CCdSeZr in P3m1, -2% strain applied along the [0001] axis / SevenNet-l3i5 (machine-learned potential) (remark: without LO-TO splitting) / maximum zone-center phonon frequency (no LO-TO splitting) 666 cm⁻¹
TiSnS3Se in P3m1 / PET-OMat-S+D3(BJ) (machine-learned potential) (remark: without LO-TO splitting) / maximum zone-center phonon frequency (no LO-TO splitting) 367 cm⁻¹
Nb2AsP in Imm2, -1% biaxial strain in the (001) plane / DFT (PBE) (remark: without LO-TO splitting) / maximum zone-center phonon frequency (no LO-TO splitting) 372 cm⁻¹
diamond (carbon), -1.5% equibiaxial strain in (001), other strain components zero / PBE+D4 (remark: without LO-TO splitting) / maximum zone-center phonon frequency (no LO-TO splitting) 1348 cm⁻¹; vs measured: unstrained C (diamond, Fd-3m): highest zone-centre phonon = 1332 cm⁻¹ (single crystal, T2g, Raman)
CrFeO3 in R3c / rigid-ion Morse (force field) (remark: without LO-TO splitting) / maximum zone-center phonon frequency (no LO-TO splitting) 852 cm⁻¹
α-beryllium diiodide / PET-OMAD-S+D3(BJ) (machine-learned potential) (remark: without LO-TO splitting) / maximum zone-center phonon frequency (no LO-TO splitting) 499 cm⁻¹
HgPd2Sc in Fm-3m / SevenNet-l3i5 (machine-learned potential) (remark: without LO-TO splitting) / maximum zone-center phonon frequency (no LO-TO splitting) 156 cm⁻¹
MoRuV2 in Fm-3m / DFT (r2SCAN) (remark: without LO-TO splitting) / maximum zone-center phonon frequency (no LO-TO splitting) 255 cm⁻¹
MoO4W in P-6m2 / PET-MAD-S 1.6+D3(BJ) (machine-learned potential) (remark: without LO-TO splitting) / maximum zone-center phonon frequency (no LO-TO splitting) 783 cm⁻¹
h-boron nitride in P63/mmc, -2.4% strain applied along the [11-20] axis / GFN1-xTB (tight binding) (remark: without LO-TO splitting) / maximum zone-center phonon frequency (no LO-TO splitting) 1320 cm⁻¹; vs measured: unstrained BN (hexagonal, AA' stacking, P63/mmc): highest zone-centre phonon = 1366 cm⁻¹ (Raman spectroscopy)
Al8As7Sb in Pm, +1% biaxial strain in the (001) plane / DFT (PBEsol) (remark: without LO-TO splitting) / maximum zone-center phonon frequency (no LO-TO splitting) 364 cm⁻¹
B1 hafnium(IV) carbide, -2% strain applied along the [001] axis / DFT (PBE) (remark: without LO-TO splitting) / maximum zone-center phonon frequency (no LO-TO splitting) 491 cm⁻¹
AgCl6Cs2Sc in P4/mmm / SevenNet-0 (machine-learned potential) (remark: without LO-TO splitting) / maximum zone-center phonon frequency (no LO-TO splitting) 310 cm⁻¹
ZrSiC2 in P3m1, +1% biaxial strain in the (0001) plane / MACE-MPA-0 (machine-learned potential) (remark: without LO-TO splitting) / maximum zone-center phonon frequency (no LO-TO splitting) 690 cm⁻¹
lanthanum scandium oxide in P3m1 / DFT-LDA (remark: without LO-TO splitting) / maximum zone-center phonon frequency (no LO-TO splitting) 600 cm⁻¹
CuAu-I AlAs2Ga, -2% equibiaxial strain in (001) / DFT (PBEsol) (remark: without LO-TO splitting) / maximum zone-center phonon frequency (no LO-TO splitting) 379 cm⁻¹
sulvanite Cu3NbSe4 in P-43m / PBE+D3(BJ)-ATM (remark: without LO-TO splitting) / maximum zone-center phonon frequency (no LO-TO splitting) 310 cm⁻¹
Mg3S5Zn2 in I4/mmm / SevenNet-l3i5 (machine-learned potential) (remark: without LO-TO splitting) / maximum zone-center phonon frequency (no LO-TO splitting) 284 cm⁻¹
AlGaIn3P5 in Cm / SevenNet-l3i5 (machine-learned potential) (remark: without LO-TO splitting) / maximum zone-center phonon frequency (no LO-TO splitting) 404 cm⁻¹
K2PSbSn2 in P3m1 / rev-vdW-DF2 (remark: without LO-TO splitting) / maximum zone-center phonon frequency (no LO-TO splitting) 262 cm⁻¹
NaOTl in P63mc, +0.5% equibiaxial strain in (0001) / DFT (PBEsol) (remark: without LO-TO splitting) / maximum zone-center phonon frequency (no LO-TO splitting) 416 cm⁻¹
corundum-type diindium trioxide, +1% equibiaxial strain in (0001) / PET-OMAD-S (machine-learned potential) (remark: without LO-TO splitting) / maximum zone-center phonon frequency (no LO-TO splitting) 572 cm⁻¹; vs measured: unstrained In2O3 (R-3c): highest zone-centre phonon = 590.3 cm⁻¹ (powder, room-temperature Raman scattering)
As2GaIn2Sb in P-3m1, -0.8% equibiaxial strain in (0001) / DFT (PBE) (remark: without LO-TO splitting) / maximum zone-center phonon frequency (no LO-TO splitting) 132 cm⁻¹
hexagonal BaTiO3 in P63/mmc / DFT (PBEsol) (remark: without LO-TO splitting) / maximum zone-center phonon frequency (no LO-TO splitting) 777 cm⁻¹; vs measured: BaTiO3 (P4mm): highest zone-centre phonon = 519 cm⁻¹ (polycrystal, Raman)
C2NbTa in Cm / PET-OMat-S (machine-learned potential) (remark: without LO-TO splitting) / maximum zone-center phonon frequency (no LO-TO splitting) 649 cm⁻¹
hcp copper, +2.4% equibiaxial strain in (11-20) / PET-OMat-S (machine-learned potential) (remark: without LO-TO splitting) / maximum zone-center phonon frequency (no LO-TO splitting) 219 cm⁻¹
Co2Mn in P-3m1, under an applied pressure of 5 GPa / PW91 (remark: without LO-TO splitting) / maximum zone-center phonon frequency (no LO-TO splitting) 310 cm⁻¹
AlCoRu in F-43m / DFT (PBEsol) (remark: without LO-TO splitting) / maximum zone-center phonon frequency (no LO-TO splitting) 316 cm⁻¹
H2LiN in P-421m / PBE+D3(BJ) (remark: without LO-TO splitting) / maximum zone-center phonon frequency (no LO-TO splitting) 3314 cm⁻¹; vs measured: H2LiN (I-4): highest zone-centre phonon = 3332 cm⁻¹ (asymmetric N-H stretch)
Ca2H6Os in Fm-3m, -1% equibiaxial strain in (110) / DFT (PBEsol) (remark: without LO-TO splitting) / maximum zone-center phonon frequency (no LO-TO splitting) 1936 cm⁻¹
O4SiSn in P321 / rigid-ion Morse (force field) (remark: without LO-TO splitting) / maximum zone-center phonon frequency (no LO-TO splitting) 1046 cm⁻¹
pyrite-type ruthenium(IV) sulfide in Pa-3, under an applied pressure of 6 GPa / PET-OMAD-S+D3(BJ) (machine-learned potential) (remark: without LO-TO splitting) / maximum zone-center phonon frequency (no LO-TO splitting) 458 cm⁻¹